DFT results

compound & space group & case & functional & remark & result & experimental value \\
\hline
Mo$_6$PtAl & P-4m2, No. 115 & - & EAM (force field) & - & elastic constant C44 87.75 GPa & - \\
rhombohedral barium titanate & - & under biaxial strain of +0.8% in the (10-10) plane & DFT (PBE) & - & lattice constant c 7.154 Å; density 5.666 g/cm³; mean distance to the nearest neighbour 2.054 Å; shortest distance from O to its first shell of neighbours 1.856 Å; longest distance from O to its first shell of neighbours 1.899 Å; strain normal to the (10-10) plane -0.639 % & unstrained BaTiO3 (P4mm): density 6.04 g/cm³; unstrained BaTiO3 (R3m): a = 5.655, c = 6.955 Å (diffraction) \\
antimony telluride (Sb$_2$Te$_3$) & - & isolated sheet, in-plane strain: +1.5%, biaxial & HSE06 hybrid DFT & - & ionization potential 5.28 eV & - \\
cubic elpasolite Rb$_2$KVF$_6$ & - & - & r2SCAN meta-GGA & - & density of states within about 0.2 eV of the Fermi level 0.760 states/eV per atom; spin polarisation near the Fermi level 100 %; largest spin moment on one atom 1.834 μB & - \\
Sc$_8$P$_3$I$_3$ & C2/m, No. 12 & -1.5% axial strain in the [001] direction & vdW-DF2 & - & calculated band gap 0.00 eV & - \\
BeZn$_2$ & Amm2, No. 38 & under biaxial strain of +1% in the (100) plane & DFT (PBE) & - & density of states within about 0.2 eV of the Fermi level 0.208 states/eV per atom; energy relative to the unstrained cell 1.124 meV/atom; mean in-plane stress, positive in tension 1.511 GPa & - \\
α-quartz germanium dioxide & - & - & DFT (PBEsol) & doubtful & energy relative to the P6222 structure -85.92 meV/atom & - \\
Mn2Ir3Au3 & P-4m2 & on the lattice of Mn2Co3Au3 & LDA (VWN) & - & density of states within about 0.2 eV of the Fermi level 0.810 states/eV per atom; spin polarisation near the Fermi level 46.92 %; largest spin moment on one atom 3.425 μB & - \\
ordered AlTe$_{0.5}$Se$_{0.5}$ & - & isolated sheet & DFT (PBEsol) & - & hole mass (harmonic mean over directions) 0.222 m_e; mean in-plane Young's modulus of the sheet 62.38 N/m & - \\
Mo3Ir & Pm-3n & -1.5% biaxial strain in the (110) plane & DFT (PBEsol) & - & calculated band gap 0.00 eV & unstrained Mo3Ir (Pm-3n): band gap 0 eV (a metal, no gap) \\
ScPb$_2$TaO$_6$ & Pmm2, No. 25 & +2% biaxial strain in (001), no Poisson relaxation & DFT (PBEsol) & doubtful & hole mass (harmonic mean over directions) 0.787 m_e & - \\
WMo3Te8 & Imm2 & +0.75% uniaxial strain along [001] & DFT-LDA & doubtful & electron effective mass 0.56 m_e & - \\
TiSnS4 & - & sheet, on the lattice of ZrSnS4 & rev-vdW-DF2 & doubtful: the gap is so narrow that the bands may be crossed or inverted & calculated smallest direct gap 0.551 eV & - \\
Ga$_2$Al$_3$Sb$_4$As & R3m, No. 160 & - & DFT (PBE) & - & density 4.513 g/cm³; mean distance to the nearest neighbour 2.628 Å; lattice constant a 4.336 Å; lattice constant c 53.03 Å; mean distance from the Sb site to its 4 nearest neighbours 2.675 Å & - \\
ordered Ge$_{0.25}$Si$_{0.75}$O$_2$ & Fmm2, No. 42 & P = 3 GPa & r2SCAN meta-GGA & - & longest distance from Si to its first shell of neighbours 1.605 Å; change in volume -2.276 % & - \\
WSiGe & P3212 & +1.5% uniaxial strain along [0001], other dimensions held & r2SCAN meta-GGA & - & lowest optical phonon at the zone centre (negative if imaginary) 124.6 cm⁻¹ & - \\
cubic barium fluoride & Fm-3m, No. 225 & - & MS2 & - & volume 20.1 Å³/atom & volume 19.86 Å³/atom (diffraction) \\
ZrSi$_5$N$_8$ & Pm, No. 6 & - & GFN1-xTB (tight binding) & - & calculated band gap 1.58 eV & - \\
Ti$_2$CSi & Pmm2, No. 25 & under biaxial strain of +0.8% in the (001) plane & DFT (PBEsol) & - & lattice constant a 2.820 Å; lattice constant b 2.980 Å; lattice constant c 6.397 Å; density 4.197 g/cm³; mean distance to the nearest neighbour 2.267 Å; shortest distance from Ti to its first shell of neighbours 2.107 Å & - \\
K$_5$NaTe$_3$ & P-62m, No. 189 & - & DFT-LDA & - & formation energy -0.87 eV/atom & - \\
anatase titanium dioxide & - & - & PET-OMAD-S (machine-learned potential) & - & volume 11.3 Å³/atom & volume 11.35 Å³/atom (298 K, diffraction) \\
Co9S8 & Fm-3m & +0.75% biaxial strain in the (001) plane & DFT (PBE) & - & density 5.519 g/cm³; mean distance to the nearest neighbour 2.148 Å; shortest distance from S to its first shell of neighbours 2.102 Å; longest distance from S to its first shell of neighbours 2.365 Å; strain normal to the (001) plane -0.551 % & unstrained Co9S8 (cobalt pentlandite, Fm-3m): density 5.22 g/cm³ (natural mineral, some Fe and Ni replacing Co) \\
α-cobalt & P6$_3$/mmc, No. 194 & ε = +2% along [0001], all other strain components zero & MACE-MPA-0 (machine-learned potential) & - & energy relative to the unstrained cell 5.107 meV/atom; uniaxial stress, positive in tension 7.315 GPa & - \\
Pd2GeIn & C222 & at 5 GPa & r2SCAN meta-GGA & - & longest distance from Pd to its first shell of neighbours 2.963 Å; change in volume -4.186 % & - \\